First-principles data

rhombohedral Nb4ErC5 (R-3m)
functional: linear response in PBEsol
λ_ep: 0.76

tetragonal AcLaTe (I4/mmm)
functional: linear response in PBEsol
λ_ep: 0.80

cubic Pd2ZrLu (Fm-3m)
functional: linear response in PBEsol
λ_ep: 0.85

hexagonal Al2CaSrGe2 (P-6m2)
functional: linear response in PBEsol
λ_ep: 0.48

hexagonal TaAgS2 (P-6m2)
functional: linear response in PBEsol
λ_ep: 0.63

orthorhombic BeZr2B3 (Pmm2)
functional: linear response in PBEsol
λ_ep: 0.30

hexagonal Hg2Ca (P6/mmm)
functional: linear response in PBEsol
λ_ep: 0.50

tetragonal In2TlMg (P4/mmm)
functional: linear response in PBEsol
λ_ep: 0.71

rock-salt ThN (Fm-3m)
functional: linear response in PBEsol
λ_ep: 0.46

tetragonal LiN (I-4m2)
functional: linear response in PBEsol
λ_ep: 0.28

orthorhombic Ir3Rh2Sr2B4 (F222)
functional: linear response in PBEsol
λ_ep: 0.68

ErNb3C4 (P2/c)
functional: linear response in r²SCAN
λ_ep: 1.03

orthorhombic Co2TcNb3 (Fmm2)
functional: linear response in PBEsol
λ_ep: 0.72

hexagonal Ti3O (P6_322)
functional: linear response in PBEsol
λ_ep: 0.57

tetragonal In2PtPdBa (I4mm)
functional: linear response in PBEsol
λ_ep: 0.42

tetragonal SnZrTe (P4/nmm)
functional: linear response in PBEsol
λ_ep: 0.13

cubic AlSc2Li (Fm-3m)
functional: linear response in r²SCAN
λ_ep: 0.15

L10 ZnPt
functional: linear response in r²SCAN
λ_ep: 0.16

tetragonal IrRbAs (P4/nmm)
functional: linear response in r²SCAN
λ_ep: 0.33

A15 Mo3Al (Pm-3n)
functional: linear response in PBEsol
λ_ep: 0.29

hexagonal RhH2 (P6_3mc)
functional: linear response in PBEsol
λ_ep: 0.36

tetragonal ZnAu2Zr (P4/mmm)
functional: linear response in PBEsol
λ_ep: 0.53

hexagonal Sn5Ba (P6/mmm)
functional: linear response in PBEsol
λ_ep: 0.82
expt.: electron–phonon coupling constant = 0.77 (single crystal, by McMillan's formula, McMillan equation with mu* = 0.15)

CsCl-type AgY
functional: linear response in PBEsol
λ_ep: 0.33

trigonal SnCuLaH (P-3m1)
functional: linear response in PBEsol
λ_ep: 0.35

cubic InAgLi2 (F-43m)
functional: linear response in r²SCAN
λ_ep: 0.41

rhombohedral AgPdH (R3m)
functional: linear response in r²SCAN
λ_ep: 0.36

cubic Li4H (Pm-3m)
functional: linear response in PBEsol
λ_ep: 0.65

LiNiAl5 (P4/mmm)
functional: linear response in PBEsol
λ_ep: 0.34

B2 MgLa
functional: linear response in PBEsol
λ_ep: 0.49

hexagonal Au2Ac (P6/mmm)
functional: linear response in PBEsol
λ_ep: 0.44

cubic SrRa3 (Pm-3m)
functional: linear response in PBEsol
λ_ep: 0.35